First-principles data

Ag3Zn3Ga2 (C2/m, No. 12), (010) facet, film thickness 5.1 Å by PBEsol => surface energy σ 1.0 J/m^2
MgPtCu4 (F-43m), neutral Cu vacancy, 24-atom cell by r²SCAN => mean radial displacement of the defect's first coordination shell (positive outward) -0.106 Å, maximum host-atom displacement 0.126 Å
indium(III) sulfide (In2S3) (P1, No. 1), S-site Sb (Sb_S) (site 2 of 3), 1 in every 21 substituted by HISS (remark: doubtful) => calculated max. energy gap near EF 0.962 eV [experimental value: undoped In2S3 (I41/amd): band gap = 2.12 eV (powder, optical characterisation)]
GaAl7N4P4 (Cm, No. 8), neutral missing P atom (v_P) (site 4 of 4), pure-element reservoirs, 48-atom supercell by HSE06 (remark: doubtful: it includes the strain energy of another functional's geometry) => energy of formation 1.9 eV
Pt5SnP (P4/mmm, No. 123), Pt-site Ni (Ni_Pt) (11-fold site), 1 in every 20 substituted by PBEsol => electronic density of states near the Fermi level (within about 0.4 eV) 0.378 states/eV per atom
Y2CrFe (R3m, No. 160) by PBEsol => electronic density of states near the Fermi level (within about 0.4 eV) 1.161 states/eV per atom
CdZn2STe2 (I-4m2, No. 119), (100) facet, film thickness 8.4 Å by rMS-RPBEl => calculated VBM–CBM gap 1.4 eV
MnCoO4 (Imma, No. 74) by HISS => magnetic moment 0.7 μB per atom
MoMnGaC (P6_3mc, No. 186), C-site B (B_C), 1 in every 8 substituted by r²SCAN => electronic density of states near the Fermi level (within about 0.4 eV) 0.430 states/eV per atom, spin polarization P close to the Fermi level -26.34 %, net spin magnetic moment per cell 17.61 μB, highest spin magnetic moment among all atomic sites 2.638 μB
hexagonal Gd2O3 (P-3m1), H substituting for O (4-fold site), 1 in 18 by HSE06 => calculated max. energy gap near EF 5.029 eV, calculated energy gap between occupied and unoccupied states 0.000 eV, net spin magnetic moment per cell 85 μB, highest spin magnetic moment among all atomic sites 6.900 μB [experimental value: undoped Gd2O3 (Ia-3): band gap = 5.3 eV (approximate)]
BaPd2InAl (P4/nmm, No. 129), (100) facet, film thickness 6.8 Å by PBEsol => electronic density of states near the Fermi level (within about 0.2 eV) 0.577 states/eV per atom
Hg5O4Br2 (Ibam, No. 72), neutral Br-on-Hg antisite (Br_Hg) (site 3 of 3), pure-element reservoirs, 44-atom supercell by PBEsol => energy of formation 1.6 eV